Y2AsO (space group Pmmn)
functional: r2SCAN+rVV10, for its lowest face
surface energy: 1.05 J/m²
Φ: 3.89 eV

La3Hg (space group Pm-3m)
functional: r2SCAN, for its lowest face
surface energy: 0.74 J/m²
Φ: 2.80 eV

Bi2SmO4Cl (space group P4/mmm, #123)
functional: r2SCAN, for its lowest face
remark: 4f levels left out
surface energy: 0.38 J/m²
ionization potential of the surface: 6.95 eV

Ga3Ta5 (space group I4/mcm, #140)
functional: r2SCAN, for its lowest face
surface energy: 2.38 J/m²
Φ: 4.06 eV

NiSrSi3 (space group I4mm, #107)
functional: r2SCAN, for its lowest face
surface energy: 0.94 J/m²
Φ: 3.68 eV

stannite SnHgCu2Se4
functional: r2SCAN+rVV10, for its lowest face
surface energy: 0.41 J/m²
ionization potential of the surface: 5.03 eV

molybdenum sulfide selenide (space group Pnma, #62)
functional: r2SCAN+D4, for its lowest face
surface energy: 0.16 J/m²
ionization potential of the surface: 5.47 eV

YZr3N4 (space group Cmmm)
functional: r2SCAN, for its lowest face
surface energy: 1.46 J/m²
Φ: 1.83 eV

RbCu2TaTe4 (space group Ama2)
functional: r2SCAN+rVV10, for its lowest face
surface energy: 0.21 J/m²
ionization potential of the surface: 4.13 eV

kagome iron monostannide
functional: r2SCAN, for its lowest face
surface energy: 1.02 J/m²
Φ: 4.62 eV
experiment: FeSn (hexagonal kagome (alternating Fe3Sn and Sn2 layers), P6/mmm): work function 4.1 eV (film, (0001) face, secondary electron cut-off photoemission)

aluminum molybdate (space group Pbcn, #60)
functional: r2SCAN+U, for its lowest face
surface energy: 0.36 J/m²
ionization potential of the surface: 8.46 eV

GdNiO3 (space group Pnma)
functional: r2SCAN, for its lowest face
surface energy: 1.39 J/m²
Φ: 5.87 eV

Bi3Hf4Te (space group Pmmn, #59)
functional: r2SCAN+rVV10, for its lowest face
surface energy: 0.26 J/m²
Φ: 4.42 eV

TaSbO5 (space group C2/c, #15)
functional: r2SCAN, for its lowest face
surface energy: 1.01 J/m²
ionization potential of the surface: 6.86 eV

Ir2Bi5O12 (space group C2/m, #12)
functional: r2SCAN, for its lowest face
surface energy: 0.36 J/m²
Φ: 4.23 eV

Zr4N (space group Cmce, #64)
functional: r2SCAN, for its lowest face
surface energy: 1.71 J/m²
Φ: 3.35 eV

Zr3AsTe3 (space group P3m1, #156)
functional: r2SCAN+rVV10, for its lowest face
surface energy: 0.19 J/m²
Φ: 5.10 eV

Ti4SiC2 (space group Cmcm, #63)
functional: r2SCAN, for its lowest face
surface energy: 1.96 J/m²
Φ: 4.16 eV

Dy5Hg2Bi (space group I4/mcm)
functional: r2SCAN, for its lowest face
surface energy: 0.88 J/m²
Φ: 3.56 eV

V3B2 (space group P4/mbm, #127)
functional: r2SCAN, for its lowest face
surface energy: 3.49 J/m²
Φ: 4.52 eV

dizirconium silicide (space group I4/mcm, #140)
functional: r2SCAN, for its lowest face
surface energy: 2.07 J/m²
Φ: 4.00 eV

AuGeTe (space group Pmn21, #31)
functional: r2SCAN+rVV10, for its lowest face
surface energy: 0.20 J/m²
Φ: 4.75 eV

NiCaSiN (space group P4/nmm, #129)
functional: r2SCAN, for its lowest face
surface energy: 0.93 J/m²
Φ: 2.08 eV

titanium phosphide (space group P63/mmc, #194)
functional: r2SCAN, for its lowest face
surface energy: 1.38 J/m²
Φ: 4.42 eV